Computed values

| Compound | Symmetry | System | experiment | Functional | Remark | Result |
|---|---|---|---|---|---|---|
| MnFeO2 | P4/mmm | - | - | N12-SX | - | largest spin moment on one atom 3.521 μB |
| Rb2VCl3F | Immm | uniaxially strained by +2.4% along [001] | - | PBE0-1/3 | not the ground state | largest spin moment on one atom 2.696 μB |
| CaCuF4 | P21/c | - | - | MVS | - | largest spin moment on one atom 0.785 μB |
| MoVSe4 | P-6m2 | - | - | r²SCAN+D3(BJ) | - | largest spin moment on one atom 1.092 μB |
| NiGa2S4 | C2/m | - | - | PBEsol+U+SOC | - | largest spin moment on one atom 1.507 μB; largest orbital moment on one atom, in size 0.151 μB |
| Ba2Er2O5 | C2/m | +2.25% biaxial strain parallel to (010) | - | r2SCAN | - | largest spin moment on one atom 2.927 μB |
| La2CrMoO8 | C2 | - | - | HSE06 | doubtful | largest spin moment on one atom 1.666 μB |
| Cu2MnSiS3Te | Cm | - | - | LDA | not the ground state | largest spin moment on one atom 4.452 μB |
| CsOsF6 | R-3 | uniaxially strained by -1.5% along [1-100] | - | r²SCAN0 | - | largest spin moment on one atom 2.397 μB |
| NiZrO3 | R-3 | +0.5% biaxial strain parallel to (10-10) | - | r²SCAN+rVV10 | - | largest spin moment on one atom 1.686 μB; energy relative to the unstrained cell 0.418 meV/atom; mean in-plane stress, positive in tension 1.193 GPa |
| ZrTiV2O8 | P1 | - | - | HSE06 | - | largest spin moment on one atom 0.831 μB; energy of mixing from ZrVO4 and TiVO4 in the Pc structure 10.72 meV/atom |
| AuO2F6 | P-1 | at a pressure of 4 GPa | - | r²SCAN+D3(BJ)-ATM | - | largest spin moment on one atom 0.332 μB |
| CaVZnF6 | P312 | - | - | AM05 | - | largest spin moment on one atom 2.691 μB |
| MnCr2Se4 | P-1 | -3% biaxial strain parallel to (001) | - | HSE06 | - | largest spin moment on one atom 4.334 μB |
| Cd2MnS3 | P63mc | +3% biaxial strain parallel to (11-20) | - | LDA+U | not the ground state | largest spin moment on one atom 4.547 μB |
| ilmenite TiNiO3 | - | - | ordered moment = 2.25 μB (for Ni) | r2SCAN | not the ground state | largest spin moment on one atom 1.656 μB |
| RbCeS2 | R-3m | uniaxial ε_[1-100] = +2.4%, ε⊥ = 0 | - | PBEsol | - | largest spin moment on one atom 0.919 μB; energy relative to the unstrained cell 3.593 meV/atom; uniaxial stress, positive in tension 1.674 GPa |
| Ba2CeRuO6 | Fm-3m | - | - | HSE06 | doubtful: differences from other cells or methods may come from unequal k-meshes, smearings or other settings | largest spin moment on one atom 1.207 μB |
| K2MnCl4Br2 | I4/mmm | +2.4% biaxial strain in (001), no Poisson relaxation | - | r²SCAN+rVV10 | - | largest spin moment on one atom 3.134 μB |
| NiV2O6 | C2/m | - | - | vdW-DF | - | largest spin moment on one atom 1.489 μB |
| Na3MnH6 | R-3 | -1.2% biaxial strain in the (11-20) plane | - | HSEsol | - | largest spin moment on one atom 1.715 μB; energy relative to the unstrained cell 0.452 meV/atom; mean in-plane stress, positive in tension -0.842 GPa |
| LaBiFe2O6 | R32 | - | - | r2SCAN | - | largest spin moment on one atom 4.061 μB; density of states within about 0.4 eV of the Fermi level 0.182 states/eV per atom; spin polarisation near the Fermi level -33.78 % |
| VSe2 | R3m | - | - | r2SCAN | - | largest spin moment on one atom 1.076 μB |
| MnCoF6 | R-3 | - | - | TASK | not the ground state | largest spin moment on one atom 3.181 μB |